Simulation summary

crystal & space group & system & method & remark & result & lab value \\
\hline
β-SiC & - & +1.5% equibiaxial strain in (110) & LDA & - & hole effective mass (harmonic mean over directions) 0.518 m_e; strain energy per atom 8.123 meV atom⁻¹; mean in-plane stress (negative in compression) 8.403 GPa & unstrained SiC (3C, F-43m): hole mass = 0.45 m_e \\
zinc blende CdTe & No. 216 & +1.2% equibiaxial strain in (001) & PBE+D3(BJ)+SOC & - & hole effective mass (harmonic mean over directions) 0.088 m_e & unstrained CdTe (F-43m): hole mass = 0.72 m_e \\
w-BAs & - & - & GFN1-xTB (tight binding) & - & hole effective mass (harmonic mean over directions) 0.263 m_e & - \\
wurtzite ZnS & - & at 5 GPa & r²SCAN & - & hole effective mass (harmonic mean over directions) 0.480 m_e & ZnS (P63mc) at ambient pressure: hole mass = 0.49 m_e (in the basal plane, top) \\
tetragonal ZnSr$_{2}$N$_{2}$ & No. 139 & +2.25% (001) biaxial strain, out-of-plane dimension fixed & PBEsol & doubtful & hole effective mass (harmonic mean over directions) 0.789 m_e & - \\
cristobalite-type BPO$_{4}$ & No. 82 & +0.5% equibiaxial strain in (001) & optB86b-vdW & doubtful & hole effective mass (harmonic mean over directions) 3.671 m_e & - \\
wurtzite AlN & - & +3% uniaxial deformation along [11$\bar{2}$0] & mBJ & - & hole effective mass (harmonic mean over directions) 0.740 m_e & - \\
trigonal ordered Sc$_{0.5}$In$_{0.5}$N & No. 156 & - & r²SCAN & - & hole effective mass (harmonic mean over directions) 0.560 m_e & - \\